Q: What does PBEsol give for CeFe4Pd11 [No. 12]?
A: The log10 of the Kondo temperature in K is 4.1, the share of the time for which Ce's 4f shell is empty, in the Kondo model is 49 % and the mean strength of the 4f shell's mixing over the 3 eV below the Fermi level is 378 meV.

Task: estimate the r2SCAN result for LuHfTaO6 [No. 15].
Answer: density 10.02 g/cm³, energy above competing phases 35 meV/atom and cohesive energy 7.55 eV/atom

Task: estimate the r2SCAN result for Eu2RuGe [Amm2].
Answer: density 7.86 g/cm³, energy above competing phases 133 meV/atom, cohesive energy 4.02 eV/atom and states at Fermi level 0.95 per eV per atom

Q: What does r2SCAN give for LiCr2SbO6 [No. 31]?
A: The net magnetic moment is 0.0 μB/atom.

In experiments on AlOCl (Pmmn), the volume is 16.71 Å³/atom (diffraction).
Task: estimate the HSE06+D3 result for AlOCl [Pca21].
Answer: volume 18 Å³/atom

Task: estimate the HSE06 result for orthorhombic TiNiSi [Pnma].
Answer: calculated band gap 0.0 eV

Task: estimate the r2SCAN result for La2CuBr [Fm-3m].
Answer: calculated band gap 0.0 eV

Q: What does r²SCAN+rVV10 give for Na2La2SnSe5 [C2/m]?
A: The net magnetic moment is 0.0 μB/atom.

Q: What does r²SCAN+rVV10 give for PbSnO2 [No. 99]?
A: The formation energy is -1.4 eV/atom.

As measured, Be3N2 (Ia-3) has a formation enthalpy of -569 kJ/mol (298 K).
Q: What does r2SCAN give for Be3N2 [No. 166]?
A: The formation energy is -1.0 eV/atom.

Task: estimate the PBE result for LaIr3B2 [No. 191].
Answer: formation energy -0.6 eV/atom

In experiments on CoMn2O4 (spinel), the saturation moment per atom is 0.014 μB (4 K).
Q: What does PBE give for spinel CoMn2O4?
A: The largest atomic moment is 3.23 μB, the magnetisation is 0.78 T, the size of the spin polarisation at Fermi level is 89 % and the lead of parallel spins over the best other order is -202 meV per magnetic atom.

Q: What does r²SCAN+U give for Na2CrF4 [No. 123]?
A: The largest atomic moment is 2.77 μB, the magnetisation is 0.00 T and the lead of parallel spins over the best other order is -271 meV per magnetic atom.

Q: What does r2SCAN give for Fe8Ga3Al [Immm]?
A: The density is 7.61 g/cm³, the cohesive energy is 4.19 eV/atom and the states at Fermi level is 0.608 per eV per atom.

Task: estimate the PBEsol result for KCrPO4 [C2/c].
Answer: largest atomic moment 2.90 μB, magnetisation 0.00 T and lead of parallel spins over the best other order -24 meV per magnetic atom

Task: estimate the r2SCAN result for Pt4Cu5Al [No. 83].
Answer: volume 13 Å³/atom

Task: estimate the r2SCAN result for WMo3O12 [No. 6].
Answer: volume 14 Å³/atom

Experiment gives LiBF4 (orthorhombic) a density of 1.967 g/cm³.
Task: estimate the r2SCAN result for LiBF4 [No. 20].
Answer: density 2.01 g/cm³, energy above competing phases 6 meV/atom and cohesive energy 5.05 eV/atom

Q: What does r²SCAN+D4 give for SbCl5·H2O [No. 1]?
A: The density is 2.58 g/cm³ and the energy above competing phases is 118 meV/atom.

Task: estimate the r²SCAN+rVV10 result for BaBeSi2Te6 [No. 140].
Answer: volume 34 Å³/atom

Q: What does r²SCAN+rVV10 give for K2Ca3O4 [No. 166]?
A: The volume is 19 Å³/atom.

Q: What does PBE give for Ta3C2 [R-3m]?
A: The volume is 13 Å³/atom.

Task: estimate the PBE0 result for perovskite CsCaH3 [Pm-3m].
Answer: band gap by PBE0 5.02 eV

Task: estimate the r2SCAN result for RhPdIn2 [No. 225].
Answer: shear modulus 31 GPa and Young's modulus 88 GPa